Lattice constant c, by material and method

Sb2STe2 (R-3m): calculated: r2SCAN+D3(BJ) 29.91 Å; HSE06+D3 29.76 Å; r2SCAN+rVV10 29.97 Å | experiment: 29.483 Å
SrTa4O11 (P6322): calculated: DFT-HSE06 12.33 Å; DFT-r2SCAN 12.36 Å; DFT-PBEsol 12.36 Å | experiment: 12.332 Å (295 K, diffraction)
Nb2GaC (P63/mmc): calculated: DFT (LDA) 13.33 Å | experiment: 13.56 Å
spinel ZnMn2O4: calculated: DFT-PBE 9.456 Å; DFT-r2SCAN 9.264 Å; optB86b-vdW 9.273 Å; PBE0 9.31 Å; DFT-HSE06 9.312 Å | experiment: 9.225 Å (tetragonal distorted spinel); 9.254 Å (tetragonally distorted spinel, 298 K, face-centred pseudo-cubic cell); 9.224 Å (tetragonally distorted spinel); 9.24 Å (hetaerolite)